KNO2 (space group Cm) / rev-vdW-DF2 / calculated Eg 2.48 eV
wurtzite GaP / DFT-HSE06 / calculated Eg 2.20 eV; vs lab value: GaP (P63mc): band gap = 2.19 eV (nanostructure, film, 10 K, photoluminescence excitation)
In8SbAs7 (space group F-43m) / r2SCAN+rVV10 / volumetric mass density 5.62 g/cm³ / formation energy with respect to competing phases 12 meV atom⁻¹ / E_coh 3.17 eV/atom / density of states at the Fermi level 0.00 per eV per atom
YCuTe2 (space group P3m1), temperature: 300 / r2SCAN+rVV10 / c-axis κ_lat at 300 K from first-principles Boltzmann transport (r²SCAN) 3.26 W/(m K)
TiTaSi4 (space group Amm2) / DFT-r2SCAN / average volume per atom 14.4 Å³/atom
Y3Cu2 (space group P4/mbm) / r2SCAN+rVV10 / volumetric mass density 5.64 g/cm³ / formation energy with respect to competing phases 68 meV atom⁻¹ / E_coh 4.38 eV/atom / density of states at the Fermi level 1.36 per eV per atom
Hg4SeS3 (space group Pmn2_1) / DFT-r2SCAN / net magnetic moment μ 0.00 μB per atom
Y4Al2O9 (space group P21/c) / r2SCAN0 / average volume per atom 13.4 Å³/atom; vs lab value: volume = 13.60 Å³/atom (293 K, diffraction)
perovskite Ti3AlN / Meep, on r2SCAN / wire-grid polarizer extinction ratio at 365 nm 31.5 dB / wire-grid polarizer transmittance at 365 nm 66 %
Ba2MgO3(041) surface (space group C2/c) / DFT-r2SCAN / surface energy γ 0.73 J/m^2
MgAl2SiN4 (space group Pmn2_1) / MPB, on r2SCAN with the gap of HSE06 / minimum center-to-center spacing of two waveguides at a wavelength of 1550 nm 2521 nm
alpha-LiNH2 (space group I-4) / the Bethe-Salpeter equation for an X-ray absorption spectrum (on r2SCAN's bands) / BSE absorption cross-section at the first N K-edge peak 1.40 Mb